Computed values

When HgS (cinnabar, P3121) is measured, the bulk modulus is 19.4 GPa (diamond-anvil powder XRD).
Task: estimate the CHGNet 0.3.0 (machine-learned potential) result for zinc-blende HgS.
Answer: bulk elastic modulus 59 GPa

Q: What does DFT-LDA give for monoclinic Hf3Nb3CrN7 (Cm, #8) ((010)-plane biaxial strain: -1.5%)?
A: The a-axis length is 10.08 Å, the lattice parameter b is 3.150 Å, the cell parameter along the c axis is 9.117 Å, the D_calc is 11.10 g/cc, the nearest-neighbor distance averaged over all atoms is 2.093 Å and the shortest Cr–X distance (X in the first shell) is 1.972 Å.

Q: What does RPBE give for monoclinic Co2Ni2GeSi3 (Pm, #6)?
A: The D(E) averaged from about 0.2 eV below to about 0.2 eV above EF is 0.394 states/eV per atom.

Task: estimate the PBE+SOC result for tetragonal Li4CaSe2I2 (P4/mmm, #123) (remark: doubtful: it includes the strain energy of another functional's geometry).
Answer: formation energy from the elements -1.3 eV/atom

Task: estimate the rSCAN result for tetragonal YAlN2 (P4/mmm, #123).
Answer: bulk elastic modulus 190 GPa

Experiment gives ZrN (Fm-3m) a C44 of 138 GPa (295 K, neutron scattering), a Poisson's ratio of 0.25 and a Debye temperature of 515 K (calorimetric, heat capacity).
Q: What does AM05 give for rock-salt ZrN (Fm-3m, #225)?
A: The C44 is 124.4 GPa, the VRH Poisson's ratio is 0.248, the polycrystalline longitudinal sound velocity is 8.095 km/s, the polycrystalline transverse sound velocity is 4.684 km/s and the Debye characteristic temperature from elastic data is 680.4 K.

Task: estimate the GGA-PBEsol result for LiZnF3 (Pnma).
Answer: Hill-averaged shear modulus GH 33.81 GPa, Young's modulus (Voigt–Reuss–Hill average) 89.12 GPa, VRH Poisson's ratio 0.318, polycrystalline longitudinal sound velocity 5.504 km/s and polycrystalline transverse sound velocity 2.845 km/s

Q: What does r²SCAN give for rhombohedral PbSi4C5 (R3m, #160) ((0001)-plane biaxial strain: -3.6%) (remark: doubtful: the gap is so narrow that the bands may be inverted)?
A: The mh* (harmonic average over directions) is 0.537 mₑ.

Task: estimate the MACE-MPA-0 (machine-learned potential) result for zinc-blende GaSb ([110] axis strained uniaxially by +1%).
Answer: min. optical phonon freq. at Γ (imag. as negative) 197.7 cm-1

Q: What does PET-OMat-S (machine-learned potential) give for Mg2ScTa (Pmm2) (+2.4% biaxial strain in the (001) plane)?
A: The E_strain is 9.271 meV/atom and the average in-plane stress (σxx + σyy)/2 (tensile > 0) is 2.914 GPa.

Task: estimate the MACE-MPA-0+D3(BJ) (machine-learned potential) result for Se5S (C2) (remark: doubtful: it relaxed to a cell whose proportions differ from the given one's by over 8%).
Answer: atomic volume 28 Å³/atom

Q: What does GGA-PBEsol give for In3Ag5O4 (C2/m) (at 5 GPa)?
A: The calculated electronic band gap is 0.0 eV.

Task: estimate the rev-vdW-DF2 result for trigonal Nb4S5Se3 (P3m1, #156) (+3% biaxial strain parallel to (0001), zero out-of-plane strain).
Answer: E_strain 24.64 meV/atom and average in-plane stress (σxx + σyy)/2 (tensile > 0) 5.920 GPa

Q: What does GGA-PBE give for trigonal InGaPAs (P3m1, #156) ([0001] axis strained uniaxially by -1%)?
A: The atomic volume is 25 Å³/atom.

Task: estimate the HSEsol result for a 2D sheet of Sc2SeTe2.
Answer: calculated electronic band gap 1.4 eV

Task: estimate the Stillinger-Weber (force field) result for Cd6S3Se2Te (Cm) (-1% uniaxial strain along [001]).
Answer: atomic volume 27 Å³/atom